First-principles data

monoclinic Ag2Au6GaSb [C2] by OFR2 (remark: doubtful: it includes the strain energy of another functional's geometry) → energy of formation 0.0 eV/atom
monoclinic Ba3Sr2CaPd3Ag3 [C2], +2% biaxial strain in the (100) plane, other dimensions held by r2SCAN+rVV10 → density of states within about 0.4 eV of the Fermi level 0.485 states/eV per atom, energy relative to the unstrained cell 5.794 meV/atom, mean in-plane stress, positive in tension 1.464 GPa
tetragonal YPd5Al4 [P4/mmm], -0.75% uniaxial strain along [100] by SCAN+rVV10 (remark: doubtful) → density of states within about 0.2 eV of the Fermi level 0.372 states/eV per atom
rhombohedral NaNCO [R3m] by LDA → mean electron mass 0.63 m_e
orthorhombic ordered Ba0.5Sr0.5ZrO3 [Pmma], Pmma order with 33% unlike pairs by PBEsol → volume 14 Å³/atom
Ba3Ag3AuIn2 [Cm], +1% biaxial strain in the (100) plane by r2SCAN → density of states within about 0.2 eV of the Fermi level 0.625 states/eV per atom, energy relative to the unstrained cell 0.903 meV/atom, mean in-plane stress, positive in tension 0.601 GPa
rhombohedral Ca2Ni3As [R-3m] by vdW-DF2 → calculated band gap 0.0 eV
orthorhombic CrRh2 [Pnma] by TM (remark: doubtful: it includes the strain energy of another functional's geometry) → energy of formation -0.1 eV/atom
orthorhombic Ir3NiSi2 [Fmmm] by PBEsol → density of states within about 0.4 eV of the Fermi level 0.669 states/eV per atom, energy relative to the P-4m2 order 13.18 meV/atom
hexagonal CsY2TlTe4 [P-6m2], +2.4% biaxial strain in the (0001) plane by PBEsol → volume 36 Å³/atom
tetragonal yttrium vanadate [I41/amd], -1% biaxial strain in the (100) plane by HSE06 → lattice constant c 6.207 Å, density 4.320 g/cm³, mean distance to the nearest neighbour 1.791 Å, shortest distance from V to its first shell of neighbours 1.693 Å, longest distance from V to its first shell of neighbours 1.695 Å, strain normal to the (100) plane 0.553 %; vs measured: unstrained YVO4 (I41/amd): a = 7.116, c = 6.287 Å (powder XRD), density = 4.22 g/cm³ (298 K)
Nb2Co4Si3 [P-3m1] by r2SCAN (remark: doubtful: a missing or small moment may come from starting with too little spin, or none) → energy of formation -0.1 eV/atom
trigonal SnHfS3Te [P3m1] by r2SCAN-L → density of states within about 0.2 eV of the Fermi level 0.229 states/eV per atom
orthorhombic YAlGaN3 [Imm2] by r2SCAN → hole mass (harmonic mean over directions) 0.477 m_e
NiTi [P-3], -1% uniaxial strain along [0001] by PBEsol → calculated band gap 0.0 eV; vs measured: unstrained NiTi (austenite, Pm-3m): band gap = 0 eV (metallic, no gap)
tetragonal ordered TiMnIrGa0.5Al0.5 [P-4m2] by r2SCAN (remark: doubtful) → volume 14 Å³/atom